SiTa3 in Pm-3n, no. 223 (lattice fixed to that of V3Si) was studied in PBE+rVV10L, where its density of states N(E) averaged over approximately E_F ± 0.2 eV equals 0.716 states/eV per atom.
β-LiAl in Fd-3m was studied in PBE, where its density of states N(E) averaged over approximately E_F ± 0.2 eV equals 0.176 states/eV per atom and its mean Fermi speed equals 5.499 10⁵ m/s.
B2 MgY (uniaxial [110] strain of +1.6%) was studied in PBE, where its density of states N(E) averaged over approximately E_F ± 0.2 eV equals 1.237 states/eV per atom and its mean Fermi speed equals 2.890 10⁵ m/s.
C2MoTi in R-3m, no. 166 (lattice fixed to that of MoVC2) was studied in PBEsol, where its density of states N(E) averaged over approximately E_F ± 0.2 eV equals 0.310 states/eV per atom and its mean Fermi speed equals 5.699 10⁵ m/s.
hcp Zn in P63/mmc (at 10 GPa) was studied in PBEsol, where its density of states N(E) averaged over approximately E_F ± 0.2 eV equals 0.217 states/eV per atom, its mean Fermi speed equals 11.31 10⁵ m/s, its Drude ħω_p (rms average over x, y and z) equals 8.362 eV, its unscreened plasma energy in the basal plane equals 7.548 eV, its Drude plasma energy ħω_p along the c axis equals 9.788 eV and its product of resistivity and electron mean free path, averaged over directions equals 9.717 10⁻¹⁶ Ω m². Measurements on Zn (P63/mmc) at ambient pressure find a plasma energy of 10 eV.
Within LDA, AlCoCu2 in P4mm, no. 99 is found to have a density of states N(E) averaged over approximately E_F ± 0.2 eV of 0.542 states/eV per atom, a mean Fermi speed of 3.380 10⁵ m/s and a maximum local spin moment of 0.044 μB.
Within LDA, LiPb2Sn in Fm-3m is found to have a density of states N(E) averaged over approximately E_F ± 0.2 eV of 0.564 states/eV per atom and a mean Fermi speed of 7.940 10⁵ m/s.
niobium monoarsenide (NbAs) in P63/mmc, no. 194 was studied in WC, where its density of states N(E) averaged over approximately E_F ± 0.2 eV equals 0.480 states/eV per atom and its mean Fermi speed equals 2.607 10⁵ m/s.
Within r2SCAN, CuPdSn2 in P-3m1, no. 164 is found to have a density of states N(E) averaged over approximately E_F ± 0.2 eV of 0.309 states/eV per atom, a mean Fermi speed of 10.80 10⁵ m/s, a Voigt–Reuss–Hill shear modulus of 35.12 GPa, a Hill-averaged Young's modulus of 94.59 GPa, an elastic stiffness coefficient c11 of 131.7 GPa and an elastic stiffness coefficient c12 of 95.33 GPa.
zinc-blende iron mononitride in F-43m, no. 216 was studied in r2SCAN, where its density of states N(E) averaged over approximately E_F ± 0.2 eV equals 0.537 states/eV per atom and its mean Fermi speed equals 4.101 10⁵ m/s.
TiP-type zirconium monoarsenide (+2% (0001) biaxial strain) was studied in LDA, where its density of states N(E) averaged over approximately E_F ± 0.2 eV equals 0.336 states/eV per atom.
Within LDA, vanadium(II) oxide (VO) in Pm-3m, no. 221 (lattice fixed to that of NbO) is found to have a density of states N(E) averaged over approximately E_F ± 0.2 eV of 0.807 states/eV per atom and a maximum local spin moment of 0.000 μB.
Within WC, α-titanium in P63/mmc, no. 194 is found to have a density of states N(E) averaged over approximately E_F ± 0.2 eV of 1.071 states/eV per atom and a mean Fermi speed of 2.738 10⁵ m/s.
Within r2SCAN, AuCu3-type In3Y in Pm-3m, no. 221 (+1% (001) biaxial strain) is found to have a density of states N(E) averaged over approximately E_F ± 0.2 eV of 0.421 states/eV per atom, a mean Fermi speed of 7.590 10⁵ m/s, a Drude ħω_p (rms average over x, y and z) of 6.432 eV, an unscreened plasma energy in the basal plane of 6.289 eV, a Drude plasma energy ħω_p along the c axis of 6.708 eV and a product of resistivity and electron mean free path, averaged over directions of 11.53 10⁻¹⁶ Ω m².
B2 AlIr in Pm-3m, no. 221 (under an applied pressure of 2 GPa) was studied in r2SCAN (remark: doubtful), where its density of states N(E) averaged over approximately E_F ± 0.2 eV equals 0.201 states/eV per atom.
TaVC2 in P-6m2 (on the lattice of TaNbC2) was studied in PBEsol (remark: doubtful), where its density of states N(E) averaged over approximately E_F ± 0.2 eV equals 0.835 states/eV per atom.
CoGeSi in F-43m, no. 216 was studied in vdW-DF-cx, where its density of states N(E) averaged over approximately E_F ± 0.2 eV equals 0.457 states/eV per atom and its mean Fermi speed equals 6.134 10⁵ m/s.
Within LDA, C3Nb2Ti in P-3m1, no. 164 is found to have a density of states N(E) averaged over approximately E_F ± 0.2 eV of 0.335 states/eV per atom.
barium metal-I (uniaxial [111] strain of -1.2%) was studied in LDA, where its density of states N(E) averaged over approximately E_F ± 0.2 eV equals 1.224 states/eV per atom, its mean Fermi speed equals 3.956 10⁵ m/s, its Drude ħω_p (rms average over x, y and z) equals 3.558 eV, its unscreened plasma energy in the basal plane equals 3.581 eV, its Drude plasma energy ħω_p along the c axis equals 3.511 eV and its product of resistivity and electron mean free path, averaged over directions equals 20.41 10⁻¹⁶ Ω m².
Within r2SCAN, tetragonal Ba-122 is found to have a density of states N(E) averaged over approximately E_F ± 0.2 eV of 0.602 states/eV per atom.
Within PBEsol, HfN2Nb in P-6m2, no. 187 is found to have a density of states N(E) averaged over approximately E_F ± 0.2 eV of 0.418 states/eV per atom, a mean Fermi speed of 3.591 10⁵ m/s, a Voigt–Reuss–Hill shear modulus of 185.0 GPa, a Hill-averaged Young's modulus of 458.1 GPa, an elastic stiffness coefficient c11 of 535.3 GPa and an elastic stiffness coefficient c12 of 177.3 GPa.
Within PBE, Ti2AlN in P63/mmc is found to have a density of states N(E) averaged over approximately E_F ± 0.2 eV of 0.478 states/eV per atom.
Within r2SCAN, hcp magnesium metal (+0.5% (0001) biaxial strain) is found to have a density of states N(E) averaged over approximately E_F ± 0.2 eV of 0.390 states/eV per atom, a Drude ħω_p (rms average over x, y and z) of 7.398 eV, an unscreened plasma energy in the basal plane of 7.248 eV, a Drude plasma energy ħω_p along the c axis of 7.688 eV, a product of resistivity and electron mean free path, averaged over directions of 10.45 10⁻¹⁶ Ω m² and a basal-plane ρλ of 10.76 10⁻¹⁶ Ω m².
Within r2SCAN, body-centered cubic wolfram (+2% (111) biaxial strain) is found to have a density of states N(E) averaged over approximately E_F ± 0.2 eV of 0.390 states/eV per atom, a mean Fermi speed of 8.275 10⁵ m/s, a Drude ħω_p (rms average over x, y and z) of 7.312 eV, an unscreened plasma energy in the basal plane of 7.253 eV, a Drude plasma energy ħω_p along the c axis of 7.428 eV and a product of resistivity and electron mean free path, averaged over directions of 9.258 10⁻¹⁶ Ω m². As measured, W (Im-3m) has a product of resistivity and mean free path of 10.1 10⁻¹⁶ Ω m² (film, by Fuchs' model, Fuchs-Sondheimer fit of resistivity against thickness). As measured, unstrained W (Im-3m) has a plasma energy of 6.4 eV, a plasma energy of 6.2 eV (295 K, Drude fit) and a plasma energy of 7 eV (infrared surface-wave interferometry).
Within PBE+D3(BJ), In3La in Pm-3m, no. 221 (uniaxial [110] strain of +1.5%) is found to have a density of states N(E) averaged over approximately E_F ± 0.2 eV of 0.527 states/eV per atom, an E(ε) − E(0) of 1.641 meV/atom and a uniaxial stress σ (positive in tension) of 1.231 GPa.
fcc platinum (under an applied pressure of 20 GPa) was studied in PBEsol, where its density of states N(E) averaged over approximately E_F ± 0.2 eV equals 1.609 states/eV per atom, its mean Fermi speed equals 4.771 10⁵ m/s, its Drude ħω_p (rms average over x, y and z) equals 9.493 eV and its product of resistivity and electron mean free path, averaged over directions equals 3.288 10⁻¹⁶ Ω m². In the lab, Pt (fcc, Fm-3m) at ambient pressure shows a plasma energy of 5.15 eV (optical).
copper disulphide (CuS2) in Pnnm, no. 58 was studied in PBEsol, where its density of states N(E) averaged over approximately E_F ± 0.2 eV equals 0.410 states/eV per atom, its Voigt–Reuss–Hill shear modulus equals 37.05 GPa, its Hill-averaged Young's modulus equals 98.39 GPa, its Voigt-Reuss-Hill Poisson ratio ν_VRH equals 0.328, its longitudinal sound velocity v_l (polycrystalline) equals 5.675 km/s and its isotropic aggregate V_S equals 2.873 km/s.
gamma-zirconium monohydride in P42/mmc, no. 131 was studied in revPBE, where its density of states N(E) averaged over approximately E_F ± 0.2 eV equals 0.537 states/eV per atom and its mean Fermi speed equals 3.082 10⁵ m/s.
Within PBE+SOC, rock-salt hafnium mononitride (-1.2% (110) biaxial strain) is found to have a density of states N(E) averaged over approximately E_F ± 0.2 eV of 0.291 states/eV per atom and a mean Fermi speed of 10.89 10⁵ m/s.
C54 NbSi2 in Fddd was studied in r2SCAN, where its density of states N(E) averaged over approximately E_F ± 0.2 eV equals 0.268 states/eV per atom, its Drude ħω_p (rms average over x, y and z) equals 3.692 eV and its product of resistivity and electron mean free path, averaged over directions equals 21.16 10⁻¹⁶ Ω m². When NbSi2 (P6222) is measured, the plasma energy is 2.3 eV (optical).
LaRu2Si2 in I4/mmm, no. 139 (lattice fixed to that of LaNi2Si2) was studied in PBE, where its density of states N(E) averaged over approximately E_F ± 0.2 eV equals 0.511 states/eV per atom.
Within PBEsol, PtRu3 in Pmmm, no. 47 (lattice fixed to that of PtCu3) is found to have a density of states N(E) averaged over approximately E_F ± 0.2 eV of 0.880 states/eV per atom, a mean Fermi speed of 5.430 10⁵ m/s, a Drude ħω_p (rms average over x, y and z) of 9.015 eV and a product of resistivity and electron mean free path, averaged over directions of 4.335 10⁻¹⁶ Ω m².